Calculated properties

Calculations on CsPb2VBr8 [P-1] with r2SCAN+U+rVV10 shifted to the HSE06 gap yield a theoretical onset above band gap of 0.19 eV, an onset of direct absorption at 10 per μm of 4.46 eV, a direct absorption at 589 nm of 0.00 per μm and an efficiency of an ideal solar cell 0.5 μm thick by direct absorption of 9.0 %.
With HSE06, we obtain for CsTmCdBr6 [P312] (remark: 4f levels left out) a theoretical least direct gap of 4.70 eV.
Calculations on Ca2Sc2Bi2As [I4/mmm] with r2SCAN+rVV10 yield a states at Fermi level with spin-orbit coupling of 0.67 per eV per atom.
With r2SCAN, we obtain for MnV4Se8 [F-43m] a site moments (Mn) of 4.08 μB and a site moments (V) of 1.64 μB.
Calculations on C12H17N3O7 [P-1] with r2SCAN+rVV10 yield an electron mass (at 8° from [110]) of 2.4 m_e and an electron mass (at 5° from [1−10]) of 5.5 m_e.
Calculations on Y6AsTe5 [C2/m] with r2SCAN+rVV10 yield an absorption of a small sphere in water (400 to 700 nm) of 18 μm²/μm³ and an absorption of a small sphere in water (700 to 1350 nm) of 17 μm²/μm³.
With r2SCAN, we obtain for CaTaAs2 [R-3m] a mean Bader basin volume (Ca) of 13.3 Å³, a mean Bader basin volume (Ta) of 15.3 Å³ and a mean Bader basin volume (As) of 27.9 Å³.
Calculations on Zr2Au3Zn3 [R3m] with r2SCAN yield a mean interband ε2 from 800 to 2500 nm of 32.
With r2SCAN, we obtain for LaAcNi2Sb2 [P-3m1] a field gradient Vzz (La) of -2.09 ×10²¹ V/m², a field gradient's asymmetry (La) of 0.00, a quadrupole coupling size (La) of 10.4 MHz, a highest NQR line (La) of 2.23 MHz, a field gradient Vzz (Ac) of -10.7 ×10²¹ V/m² and a field gradient's asymmetry (Ac) of 0.00.
With r2SCAN, we obtain for CaAg2Au [P21/c] a states at the Fermi level per eV per atom of its element (Ca 3d) of 0.36, a states at the Fermi level per eV per atom of its element (Ag 4d) of 0.030 and a states at the Fermi level per eV per atom of its element (Au 5d) of 0.049.
Calculations on C20H20CuN10O8 [P-1] with r2SCAN+rVV10 yield a magnetisation of 0.021 T.
With r2SCAN, we obtain for Ca2Bi2O5 [P-1] a distance to the next valence band of 0.01 eV.
Calculations on Ba4AgBi [C2/c] with r2SCAN yield an electrons per atom (filled shells, Ba 5p) of 6.0, a band centre from the Fermi level (filled shells, Ba 5p) of -14.74 eV, an electrons per atom (filled shells, Ag 4d) of 9.9, a band centre from the Fermi level (filled shells, Ag 4d) of -4.86 eV, an electrons per atom (filled shells, Bi 6s) of 1.9 and a band centre from the Fermi level (filled shells, Bi 6s) of -10.56 eV.
With r2SCAN, we obtain for ScTi2Sn [Cmcm] a nearest neighbours (Ti–Ti) of 2.81 Å and a nearest neighbours (Sc–Sn) of 2.94 Å.
With r2SCAN+rVV10 shifted to the HSE06 gap, we obtain for CsKCd2As2 [P4mm] a theoretical onset above band gap of 0.14 eV, an onset of direct absorption at 10 per μm of 2.18 eV, a direct absorption at 589 nm of 8.5 per μm and an efficiency of an ideal solar cell 0.5 μm thick by direct absorption of 24.5 %.
Calculations on Cs2ZrBi2 [Ibam] with r2SCAN+rVV10 yield an energy above hull of 17 meV/atom, a cohesive energy of 3.05 eV/atom, a density of 5.31 g/cm³ and a formation energy with spin-orbit coupling of -0.512 eV/atom.
With r2SCAN+rVV10, we obtain for Y6Si2Te3Se [C2/m] a theoretical band gap of 0.00 eV.
With r2SCAN, we obtain for KZnBP2O8 [C2/c] an elastic constant (C11) of 60.5 GPa, an elastic constant (C12) of -0.9 GPa, an elastic constant (C13) of 25.8 GPa, an elastic constant (C22) of 114 GPa, an elastic constant (C23) of 46.9 GPa and an elastic constant (C33) of 86.2 GPa.
Calculations on C6H6N2O2 [P2_1/c] with r2SCAN+rVV10 yield an electrons per atom (filled shells, N 2p) of 3.8 and a band centre from the valence band top (filled shells, N 2p) of -5.83 eV.
In the lab, CsMn2P2 (I4/mmm) shows an ordered moment of 2.94 μB (for Mn, at 3.5 K, by neutron diffraction, on a powder). Calculations on CsMn2P2 [I4/mmm] with r2SCAN yield a largest spin moment within a sphere of 3.50 μB.
With r2SCAN, we obtain for Ti3Ir2Ge3 [P-62m] an interband ε2 (3 eV) of 22 and an interband ε2 (5 eV) of 12.
Calculations on RbTlBe2F6 [Imma] with r2SCAN+SOC yield a r2SCAN gap with the coupling of 4.57 eV.
Calculations on Li3ErY2Se6 [C2/m] with r2SCAN yield a distance to the next valence band of 0.01 eV.
Calculations on ZrTi2O [Cmmm] with r2SCAN yield a volume of 14.8 Å³ per atom.
With r2SCAN, we obtain for Li2Pt2Zn3Al [P-4m2] a nearest neighbours (Li–Zn) of 2.58 Å, a nearest neighbours (Pt–Al) of 2.59 Å and a nearest neighbours (Pt–Zn) of 2.59 Å.
Calculations on Ac2MgZrO6 [P21/c] with r2SCAN yield an electrons per atom (filled shells, O 2p) of 4.9 and a band centre from the valence band top (filled shells, O 2p) of -1.49 eV.
Calculations on LiAc3Ti2O9 [P-3m1] with r2SCAN yield a field gradient Vzz (Li) of -0.073 ×10²¹ V/m², a field gradient's asymmetry (Li) of 0.00, a quadrupole coupling size (Li) of 0.070 MHz, a highest NQR line (Li) of 0.035 MHz, a field gradient Vzz (Ti) of 0.45 ×10²¹ V/m² and a field gradient's asymmetry (Ti) of 0.00.
Calculations on Cs2LiGeCl5 [Cmc21] with r2SCAN+rVV10 yield a volume of 30.1 Å³ per atom.
With r2SCAN, we obtain for LaFeAl4 [Pmma] a shear modulus of 58.4 GPa, a Young's modulus of 141 GPa, a Poisson ratio of 0.21, a density of 4.53 g/cm³, a hydrostatic bulk modulus of 79.6 GPa and a universal anisotropy index of 0.37.
With r2SCAN+U+rVV10, we obtain for HgVSbCl6 [P312] a theoretical band gap of 0.62 eV.
With r2SCAN, we obtain for CaCrTeO6 [P-31c] a net moment of 0.00 μB per atom.
With r2SCAN, we obtain for AgCu2TeSe [P2_1/m] a field gradient Vzz (Ag) of -0.41 ×10²¹ V/m², a field gradient's asymmetry (Ag) of 0.01, a field gradient Vzz (Te) of -7.70 ×10²¹ V/m², a field gradient's asymmetry (Te) of 0.17, a field gradient Vzz (Se) of -14.1 ×10²¹ V/m² and a field gradient's asymmetry (Se) of 0.46.